With GGA-PBEsol, we obtain for ε-TiH2 (I4/mmm) (at 6 GPa) a volume of 7 Å³/atom. In experiments on TiH2 (I4/mmm) at ambient pressure, the volume is 7.25 Å³/atom (diffraction).
With optB88-vdW, we obtain for CsCl-type MgAg (+2.4% (110) biaxial strain) a volume of 19 Å³/atom. Measurements on unstrained MgAg (Pm-3m) find a volume of 18.16 Å³/atom (diffraction).
Calculations on β-cristobalite SiO2 (I-42d) (+2% (001) biaxial strain) with PET-OMAD-S+D3(BJ) (machine-learned potential) yield an energy relative to the unstrained cell of 1.284 meV/atom and a mean in-plane stress, positive in tension of 0.709 GPa.
Calculations on N2 Ti1 W1 (P-6m2) with GGA-PBEsol yield an elastic constant C13 of 141.9 GPa, an elastic constant C33 of 761.6 GPa, an elastic constant C44 of 234.5 GPa, a Poisson's ratio (Hill average) of 0.211, a longitudinal speed of sound in a polycrystal of 7.768 km/s and a transverse speed of sound in a polycrystal of 4.701 km/s.
Calculations on beta-CoAl (P = 9 GPa) with GGA-PBEsol (remark: without LO-TO splitting) yield a top optical phonon of 368 cm-1.
Calculations on rock-salt SnAs (Fm-3m) (+1% uniaxial strain along [001]) with GGA-PBEsol yield a resistivity from phonons at 300 K (in the basal plane) of 7.598 μΩ cm, a resistivity from phonons at 300 K (along c) of 8.623 μΩ cm, an electron-phonon coupling constant λ of 0.485 and an electrons' mean free path at 300 K of 11.96 nm. Experiment gives unstrained SnAs (Fm-3m) a resistivity of 50 μΩ cm (298 K). Experiment gives unstrained SnAs (NaCl-type (rock salt), Fm-3m) an electron–phonon coupling constant of 0.7 (by McMillan's formula, heat capacity with McMillan formula).
Calculations on C1 Ti1 V1 (R3m) with GGA-PBEsol yield a lowest optical phonon at the zone centre (negative if imaginary) of 261.3 cm⁻¹.
With GGA-PBEsol, we obtain for Al1 B1 N2 (R3m) (uniaxial strain ε = +1% along [0001]) (remark: without LO-TO splitting) a top optical phonon of 1002 cm-1.
With LDA, we obtain for CuAu-ordered GaAlAs2 (P-4m2) (remark: doubtful) a mean electron mass of 0.14 m_e.
Calculations on C1 Mo1 W1 (P3m1) with r²SCAN yield a volume of 12 Å³/atom.
With GFN1-xTB (tight binding), we obtain for zinc-blende BP ([110], [001] shear strain component = +3.38%) a hole mass (harmonic mean over directions) of 0.259 m_e, an energy relative to the unstrained cell of 6.771 meV/atom and a shear stress of 5.364 GPa.
Calculations on α-cristobalite GeO2 (P41212) with PET-OMAD-S (machine-learned potential) yield a shear modulus (Hill average) of 22.93 GPa, a Young's modulus (Hill average) of 49.32 GPa, an elastic constant C11 of 40.80 GPa, an elastic constant C12 of 4.83 GPa, an elastic constant C13 of 10.72 GPa and an elastic constant C33 of 40.52 GPa. Experimentally, GeO2 (amorphous, glass) has a Young's modulus of 43.3 GPa. Experimentally, GeO2 (rutile, P42/mnm) has a shear modulus of 150.9 GPa (293 K, Hill average of single-crystal elastic constants, ultrasonic pulse).
Calculations on Hg1 Mg1 S2 (P-4m2) (-2% (001) biaxial strain) with GGA-PBEsol yield a lowest optical phonon at the zone centre (negative if imaginary) of 47.43 cm⁻¹, a mean lattice thermal conductivity at 300 K of 2.479 W/(m K), a lattice thermal conductivity across the c axis at 300 K of 3.029 W/(m K), a lattice thermal conductivity along the c axis at 300 K of 1.380 W/(m K) and a mean lattice thermal conductivity at 300 K with a single isotope of each element of 2.502 W/(m K).
Calculations on Ge3 Si1 (P-4m2) (+3% (001) biaxial strain) with MS2 yield a calculated smallest direct gap of 0.595 eV.
Calculations on Al2 Ga1 N3 (P3m1) with LDA yield a volume of 11 Å³/atom.
Calculations on K1 Li1 Te1 (P4/nmm) (uniaxial strain ε = +1% along [001]) with GGA-PBEsol (remark: without LO-TO splitting) yield a top optical phonon of 337 cm-1.